Simulation summary

[PBE+D3(BJ)] In4Se3S (space group No. 156): bulk modulus = 28 GPa
[SevenNet-0 (machine-learned potential)] AlLuGa2O6 (space group No. 146) (remark: without LO-TO splitting): highest zone-center phonon frequency = 661 cm⁻¹
[DFT-PBE] NbNi3Li2O8 (space group No. 186), under biaxial strain of -3% in the (0001) plane: lattice constant a = 5.646 Å, lattice constant c = 9.805 Å, density = 5.042 g/cm³, mean distance to the nearest neighbour = 1.869 Å, shortest distance from Ni to its first shell of neighbours = 1.859 Å, longest distance from Ni to its first shell of neighbours = 2.035 Å
[PET-MAD-S 1.6 (machine-learned potential)] SnSi2 (space group No. 164): volume = 24.8 Å³ per atom
[DFT-HSE06] Ge2SiN4 (space group Cc), -3% uniaxial strain along [010], other dimensions held: calculated band gap = 4.50 eV
[SevenNet-l3i5 (machine-learned potential)] SnHfS4 (space group No. 7) (remark: without LO-TO splitting): highest zone-center phonon frequency = 346 cm⁻¹
[DFT (LDA)] AlInO3 (space group No. 8), under biaxial strain of -3% in the (001) plane: volume = 10.3 Å³ per atom
[HSE03] MoW2S6, 2D sheet, +1.2% uniaxial strain along the shortest lattice vector: calculated band gap = 2.21 eV
[PBE+D3(BJ)] WSSe (space group P-6m2): hole mass (harmonic mean over directions) = 0.703 m_e
[MACE-MPA-0 (machine-learned potential)] ZnMgO2 (space group No. 5), -0.75% strain applied along the [010] axis: energy relative to the unstrained cell = 0.133 meV/atom, uniaxial stress, positive in tension = -0.453 GPa
[DFT-PBE] Ge2Si (space group C2/m), at 2 GPa: longest distance from Si to its first shell of neighbours = 2.417 Å, change in volume = -2.649 %
[DFT-PBEsol] orthorhombic perovskite TiBaO3, under biaxial strain of +3% in the (001) plane, other dimensions fixed (remark: without LO-TO splitting): highest zone-center phonon frequency = 513 cm⁻¹ [measured: unstrained TiBaO3 (Amm2): highest zone-centre phonon = 532 cm⁻¹ (Raman scattering)]
[PET-OMAD-S (machine-learned potential)] Ti2CSi (space group Pmmn): formation energy = -0.65 eV per atom
[PW91] Sn2SSe (space group No. 166): formation energy = -0.49 eV per atom
[DFT-PBEsol] TaP (space group No. 189): formation energy = -0.38 eV per atom
[DFT-PBEsol] SnHfBa2Se6 (space group No. 164): volume = 27.5 Å³ per atom
[WC] AlGaFe4B4 (space group No. 65): net magnetic moment = 0.47 μB per atom
[DFT-r2SCAN] beta′-AgZn: bulk modulus = 109 GPa
[DFT-PBEsol] Mo2RuCu (space group P4mm): lowest optical phonon at the zone centre (negative if imaginary) = 90.93 cm⁻¹
[rev-vdW-DF2] BiSb3SeTe5 (space group No. 8), under biaxial strain of -3% in the (001) plane, other dimensions fixed (remark: doubtful: it relaxed to a cell whose proportions differ from the given one's by over 8%): energy relative to the unstrained cell = 18.99 meV/atom, mean in-plane stress, positive in tension = -3.324 GPa
[PBE+D3(BJ)] Sn5CdO6 (space group No. 8): calculated band gap = 0.42 eV
[DFT-HSE06] 3R-InCuO2: calculated band gap = 1.52 eV
[LAK] AlGaNP (space group No. 156) (remark: doubtful: it includes the strain energy of another functional's geometry): formation energy = -0.53 eV per atom
[HSEsol] SiSn (space group Imm2), -1.2% biaxial strain in the (001) plane: calculated smallest direct gap = 0.302 eV
[DFT-PBEsol] Cr2F3Cl3, sheet, +1.6% uniaxial strain in its plane, at right angles to a shortest lattice vector: mean distance to the nearest neighbour = 2.089 Å, height between the outermost atoms = 2.341 Å, shortest distance from Cr to its first shell of neighbours = 1.960 Å, longest distance from Cr to its first shell of neighbours = 1.966 Å, transverse strain in the plane = -0.545 %
[DFT-PBEsol] ScAl3O6 (space group R3): mean electron effective mass = 2.41 electron masses
[PBE+U] ZnNi4VO8 (space group No. 216): formation energy = -1.53 eV per atom
[DFT (LDA)] B2CoNi (space group No. 123): density of states within about 0.2 eV of the Fermi level = 0.514 states/eV per atom, mean Fermi velocity = 3.758 10⁵ m/s, spin polarisation near the Fermi level = 12.09 %, largest spin moment on one atom = 0.502 μB
[DFT-PBEsol] HCrSe2 (space group No. 63): density of states within about 0.2 eV of the Fermi level = 0.140 states/eV per atom, spin polarisation near the Fermi level = 98.69 %, largest spin moment on one atom = 2.938 μB
[RPBE] Zn2SSe (space group P3m1), +0.75% biaxial strain in the (0001) plane: energy relative to the unstrained cell = 0.881 meV/atom, mean in-plane stress, positive in tension = 0.872 GPa
[GFN1-xTB (tight binding)] CoMo2S4 (space group No. 12), under biaxial strain of +0.5% in the (001) plane: density of states within about 0.2 eV of the Fermi level = 0.782 states/eV per atom, energy relative to the unstrained cell = 0.626 meV/atom, mean in-plane stress, positive in tension = 0.650 GPa
[HSE06@PBE] Ga4TeSe3 (space group No. 156), +0.75% strain applied along the [11-20] axis: calculated band gap = 0.75 eV